Task: estimate the HSE06 hybrid DFT result for Zr3Au3Cu2 (space group P-62m).
Answer: density of electronic states g(E) within roughly 0.2 eV on either side of the Fermi level 0.767 states/eV per atom

Q: What does r²SCAN+D3(BJ) give for SrCuO2 (space group Cmcm) (+2.4% shear strain between [010] and [001])?
A: The density of electronic states g(E) within roughly 0.2 eV on either side of the Fermi level is 0.167 states/eV per atom, the strain energy per atom is 2.021 meV per atom and the shear stress σs is 1.921 GPa.

Q: What does r2SCAN meta-GGA give for tetragonal Al5Ti2Zr (space group I4/mmm)?
A: The density of electronic states g(E) within roughly 0.2 eV on either side of the Fermi level is 0.490 states/eV per atom, the Voigt–Reuss–Hill shear modulus is 86.76 GPa, the E_VRH is 208.2 GPa, the elastic tensor component C11 is 204.0 GPa, the elastic tensor component C12 is 79.44 GPa and the elastic tensor component C13 is 65.03 GPa.

Q: What does HSE12+SOC give for tetragonal Ba4PSn (space group P4/mmm) (on the lattice of Sr4SnP)?
A: The density of electronic states g(E) within roughly 0.2 eV on either side of the Fermi level is 0.499 states/eV per atom.

Q: What does DFT (PBEsol) give for La3ZnIn2 (space group P4/mmm) (+1.5% biaxial strain in the (001) plane)?
A: The density of electronic states g(E) within roughly 0.2 eV on either side of the Fermi level is 0.888 states/eV per atom, the strain energy per atom is 1.813 meV per atom and the ⟨σ∥⟩ (tension positive) is 0.699 GPa.

Task: estimate the LAK result for rhombohedral AuBr3 (space group R-3m).
Answer: density of electronic states g(E) within roughly 0.2 eV on either side of the Fermi level 0.340 states/eV per atom and average Fermi velocity 2.045 10⁵ m/s

Task: estimate the DFT (PBEsol) result for orthorhombic MnNb3 (space group Cmmm).
Answer: density of electronic states g(E) within roughly 0.2 eV on either side of the Fermi level 1.044 states/eV per atom, average Fermi velocity 3.870 10⁵ m/s, Voigt–Reuss–Hill shear modulus 57.32 GPa, E_VRH 156.8 GPa, Poisson's ratio (Voigt–Reuss–Hill average) 0.368 and vL (polycrystal) 5.592 km/s

Q: What does r2SCAN meta-GGA give for cubic ordered Sn0.5Ge0.5 (space group F-43m) (at 1 GPa)?
A: The density of electronic states g(E) within roughly 0.2 eV on either side of the Fermi level is 0.012 states/eV per atom.

Q: What does r²SCAN+rVV10 give for Fe7Ga (space group I4/mmm) (+3% biaxial strain in the (110) plane, other dimensions held)?
A: The density of electronic states g(E) within roughly 0.2 eV on either side of the Fermi level is 0.589 states/eV per atom, the spin polarization near the Fermi level is -44.08 %, the largest local magnetic moment (spin contribution) is 2.794 Bohr magnetons, the strain energy per atom is 21.62 meV per atom and the ⟨σ∥⟩ (tension positive) is 9.059 GPa.

Q: What does SCAN+rVV10 give for cubic Ag4CaPd (space group F-43m) (-1% biaxial strain in the (111) plane)?
A: The density of electronic states g(E) within roughly 0.2 eV on either side of the Fermi level is 0.252 states/eV per atom, the strain energy per atom is 1.616 meV per atom and the ⟨σ∥⟩ (tension positive) is -1.650 GPa.

Q: What does vdW-DF3-opt2 give for tetragonal AgCdPtZn (space group P4mm) (on the lattice of PtAuAgZn)?
A: The density of electronic states g(E) within roughly 0.2 eV on either side of the Fermi level is 0.306 states/eV per atom.

Task: estimate the optB88-vdW result for tetragonal InLa2OSc (space group P4/mmm).
Answer: density of electronic states g(E) within roughly 0.2 eV on either side of the Fermi level 0.947 states/eV per atom

Task: estimate the LDA+SOC result for hexagonal Cu3W4 (space group P6/mmm).
Answer: density of electronic states g(E) within roughly 0.2 eV on either side of the Fermi level 0.734 states/eV per atom

Q: What does HSE06 hybrid DFT give for orthorhombic AlFe (space group Imma) (+1% biaxial strain in the (001) plane) (remark: doubtful: it relaxed to a cell whose proportions differ from the given one's by over 8%)?
A: The density of electronic states g(E) within roughly 0.2 eV on either side of the Fermi level is 0.301 states/eV per atom, the spin polarization near the Fermi level is -47.18 %, the largest local magnetic moment (spin contribution) is 2.867 Bohr magnetons, the strain energy per atom is 1.871 meV per atom and the ⟨σ∥⟩ (tension positive) is 2.022 GPa.
In experiments on unstrained AlFe (Pm-3m), the ordered moment is 0 μB (for Fe).

Task: estimate the HSE06 hybrid DFT result for L21 Co2GeMn (-0.8% uniaxial strain along [111]).
Answer: density of electronic states g(E) within roughly 0.2 eV on either side of the Fermi level 0.454 states/eV per atom, spin polarization near the Fermi level -26.72 %, largest local magnetic moment (spin contribution) 3.644 Bohr magnetons, strain energy per atom 0.564 meV per atom and stress along the uniaxial loading direction (positive for tension) -2.107 GPa
Experiment gives unstrained Co2GeMn (Fm-3m) an ordered moment of 3.61 μB (for Mn, spin moment, neutron scattering).

Task: estimate the rVV10 result for trigonal PtS2SnTe2 (space group P3m1) (+2% biaxial strain in the (0001) plane, other dimensions held) (remark: doubtful: it relaxed to a cell whose proportions differ from the given one's by over 8%).
Answer: density of electronic states g(E) within roughly 0.2 eV on either side of the Fermi level 0.403 states/eV per atom, strain energy per atom 8.064 meV per atom and ⟨σ∥⟩ (tension positive) 2.483 GPa

Task: estimate the r²SCAN+SOC result for hexagonal Mo3N (space group P6322).
Answer: density of electronic states g(E) within roughly 0.2 eV on either side of the Fermi level 0.651 states/eV per atom

Task: estimate the DFT (PBEsol) result for cubic AgAlTiZn (space group F-43m).
Answer: density of electronic states g(E) within roughly 0.2 eV on either side of the Fermi level 0.781 states/eV per atom, average Fermi velocity 2.487 10⁵ m/s, Voigt–Reuss–Hill shear modulus 30.48 GPa, E_VRH 84.36 GPa, elastic tensor component C11 133.2 GPa and elastic tensor component C12 115.1 GPa

Task: estimate the r²SCAN+rVV10 result for monoclinic C2NbTa2Ti (space group Pm).
Answer: density of electronic states g(E) within roughly 0.2 eV on either side of the Fermi level 0.574 states/eV per atom

Task: estimate the r2SCAN meta-GGA result for Heusler Co2GaHf.
Answer: density of electronic states g(E) within roughly 0.2 eV on either side of the Fermi level 0.329 states/eV per atom, average Fermi velocity 4.467 10⁵ m/s, spin polarization near the Fermi level 75.87 % and largest local magnetic moment (spin contribution) 0.754 Bohr magnetons

Task: estimate the HSE06 hybrid DFT result for Ca2AuAg (space group Fm-3m).
Answer: density of electronic states g(E) within roughly 0.2 eV on either side of the Fermi level 0.674 states/eV per atom and average Fermi velocity 6.863 10⁵ m/s

Task: estimate the DFT (PBEsol) result for Mg2Pd3As (space group R-3m).
Answer: density of electronic states g(E) within roughly 0.2 eV on either side of the Fermi level 0.506 states/eV per atom, Voigt–Reuss–Hill shear modulus 44.68 GPa, E_VRH 119.7 GPa, elastic tensor component C11 182.2 GPa, elastic tensor component C12 90.77 GPa and elastic tensor component C13 87.25 GPa

Q: What does DFT (PBEsol) give for trigonal AlAsBi2Ga2 (space group P3m1) (on the lattice of Ga2AlAsSb2)?
A: The density of electronic states g(E) within roughly 0.2 eV on either side of the Fermi level is 0.088 states/eV per atom.

Q: What does HISS+SOC give for L10 AuCu (space group P4/mmm)?
A: The density of electronic states g(E) within roughly 0.2 eV on either side of the Fermi level is 0.178 states/eV per atom and the average Fermi velocity is 13.85 10⁵ m/s.

Task: estimate the r2SCAN meta-GGA result for monoclinic TeZr5 (space group C2/m).
Answer: density of electronic states g(E) within roughly 0.2 eV on either side of the Fermi level 0.969 states/eV per atom

Task: estimate the HSE06 hybrid DFT result for orthorhombic RhV (space group Cmmm) (+4.5% biaxial strain in the (100) plane).
Answer: density of electronic states g(E) within roughly 0.2 eV on either side of the Fermi level 0.352 states/eV per atom, average Fermi velocity 2.933 10⁵ m/s, strain energy per atom 73.54 meV per atom and ⟨σ∥⟩ (tension positive) 17.96 GPa

Q: What does r²SCAN-L give for YGe2 (space group P6/mmm)?
A: The density of electronic states g(E) within roughly 0.2 eV on either side of the Fermi level is 0.481 states/eV per atom and the average Fermi velocity is 6.690 10⁵ m/s.

Task: estimate the TM result for cubic Ni3Ti (space group Pm-3m) (on the lattice of TiIr3) (remark: doubtful: the average over energy may be far from the value at the Fermi level itself, and can even change the other way).
Answer: density of electronic states g(E) within roughly 0.2 eV on either side of the Fermi level 0.800 states/eV per atom and average Fermi velocity 1.300 10⁵ m/s

Q: What does r2SCAN meta-GGA give for tetragonal AuNTaZr2 (space group P4/mmm)?
A: The density of electronic states g(E) within roughly 0.2 eV on either side of the Fermi level is 0.482 states/eV per atom.

Task: estimate the LAK result for rock-salt TaC (space group Fm-3m) (+1.5% uniaxial strain along [111]).
Answer: density of electronic states g(E) within roughly 0.2 eV on either side of the Fermi level 0.300 states/eV per atom, average Fermi velocity 10.04 10⁵ m/s, strain energy per atom 3.461 meV per atom and stress along the uniaxial loading direction (positive for tension) 6.706 GPa

Q: What does TASK give for hexagonal NbS4W (space group P-6m2)?
A: The density of electronic states g(E) within roughly 0.2 eV on either side of the Fermi level is 0.428 states/eV per atom.

Q: What does DFT (PBEsol) give for rhombohedral Ag5Sn (space group R32) (on the lattice of Pd5Sn)?
A: The density of electronic states g(E) within roughly 0.2 eV on either side of the Fermi level is 0.235 states/eV per atom, the ħω_p (directional average) is 6.340 eV, the ħω_p,ab is 6.438 eV, the c-axis unscreened plasma energy is 6.142 eV, the orientationally averaged ρλ figure of merit is 12.87 10⁻¹⁶ Ω m² and the basal-plane resistivity scaling figure of merit (ρ0λ) is 11.94 10⁻¹⁶ Ω m².